Crystal	Space group	System	Theory	Remark	Result	experiment
NiCl2	-	sheet, -1.2% biaxial strain in its plane	DFT-r2SCAN	without LO-TO splitting	top zone-centre optical mode 295 1/cm	-
Al2PAs	R3m, No. 160	-	DFT-PBE	-	c13 37.32 GPa; c33 149.4 GPa; c44 38.28 GPa; Hill-averaged Poisson ratio 0.257; empirically predicted hardness HV 6.543 GPa; longitudinal sound velocity vl (polycrystalline) 6.649 km/s	-
LiPO2	P4mm, No. 99	-	DFT-r2SCAN	-	calculated minimum direct band gap 1.724 eV	-
Zr3GeO8	P2/m, No. 10	-	rigid-ion Morse (force field)	without LO-TO splitting	top zone-centre optical mode 944 1/cm	-
SnGe (tin germanide)	I-4m2, No. 119	biaxial ε∥ = +1.6%, (001) plane	DFT-r2SCAN	-	cell length a 4.396 Å; c-axis length 18.23 Å; density 5.410 g/cm³; average distance from each atom to its closest neighbor 2.637 Å; minimum first-shell distance around Ge 2.564 Å; distance from germanium to the furthest atom in its first coordination sphere 2.668 Å	-
Ge3Si3N8	C2, No. 5	biaxial ε∥ = -1%, (100) plane	DFT-PBEsol	-	distance from silicon to the furthest atom in its first coordination sphere 1.758 Å; strain perpendicular to the (100) plane 1.161 %	-
WMoGeSi3	Amm2, No. 38	-	PET-OMat-S (machine-learned potential)	-	G_VRH 147.5 GPa; aggregate Young's modulus Y (VRH) 353.7 GPa	-
hafnium orthosilicate	F-43m, No. 216	-	HSE06@PBE	-	calculated minimum direct band gap 6.377 eV	-
SbVSe4	P-6m2, No. 187	biaxial ε∥ = +2%, (0001) plane	PBE+D3(BJ)	-	net magnetic moment μ 0.16 μB/atom	-
wurtzite boron nitride	-	+1.5% [0001] uniaxial strain, lateral dimensions fixed	HSE06@PBE	-	calculated band-gap energy 6.56 eV	unstrained BN (hexagonal, P63/mmc): band gap 6.4 eV (approximate)
arsenic(III) selenide	C2/m, No. 12	(100) biaxial strain, ε∥ = +2%, ε⊥ = 0	HSE06@PBE	-	calculated minimum direct band gap 1.067 eV	unstrained As2Se3 (phase not stated): smallest direct gap 2.2 eV (single crystal, optical absorption and photoconduction)
Ta2NbTiC3 (tantalum niobium titanium carbide)	R3m, No. 160	at p = 10 GPa	DFT-PBEsol	-	average DOS within approximately ±0.2 eV of the Fermi level 0.430 states/eV per atom	-
intermetallic Fe2Co2Ni	R3m, No. 160	(0001) biaxial strain, ε∥ = -4.5%, ε⊥ = 0	SevenNet-0 (machine-learned potential)	-	E(ε) − E(0) -38.20 meV atom⁻¹; mean in-plane stress σ∥ (positive = tensile) 0.604 GPa	-
La3Ti2N3O4	I-4m2, No. 119	uniaxial strain ε = -1.5% along [001]	DFT-r2SCAN	-	directionally averaged hole effective mass (harmonic mean) 0.542 m0	-
RbCaBr2I	Pmma, No. 51	-	DFT-PBE	without LO-TO splitting	top zone-centre optical mode 194 1/cm	-
Mg4SSeTe2	P-42m, No. 111	-	GW (G0W0@PBE)	-	calculated minimum direct band gap 3.059 eV	-
chromium monoxide	P4_2/mmc, No. 131	biaxial ε∥ = +1.6%, (001) plane	PBEsol0	-	calculated band-gap energy 3.91 eV	-
orthorhombic-I zirconium oxide	-	-	rigid-ion Morse (force field)	-	mean atomic volume 11.9 Å³ per atom	ZrO2 (P21/c): volume 11.73 Å³/atom (298 K, diffraction)
Pb3GaPO7	P6_3mc, No. 186	-	DFT-r2SCAN	-	calculated minimum direct band gap 2.947 eV	-
Nb4AsP3	C2, No. 5	-	DFT-PBEsol	-	cell length a 4.737 Å; unit-cell edge length b 11.36 Å; c-axis length 4.738 Å; density 7.029 g/cm³; average distance from each atom to its closest neighbor 2.525 Å; interaxial angle β in the conventional cell 90.40 deg	-
zinc-blende cuprous chloride	F-43m, No. 216	uniaxial strain ε = +1.5% along [110]	PET-OMAD-S+D3(BJ) (machine-learned potential)	-	mean atomic volume 17.9 Å³ per atom	unstrained CuCl (F-43m): volume 19.90 Å³/atom (diffraction)
Gd2SSe2	P-6m2, No. 187	-	DFT-PBE	-	ΔEf -1.71 eV atom⁻¹	-
tetragonal zirconium oxysulfide	P4/nmm, No. 129	(001) biaxial strain, ε∥ = +1.5%, ε⊥ = 0	DFT-PBE	-	lowest zone-centre optic mode frequency (negative when imaginary) 152.9 1/cm	-
LuGa2AlO6 (lutetium gallium aluminum oxide)	R3, No. 146	-	DFT-PBEsol	-	mean atomic volume 10.3 Å³ per atom	-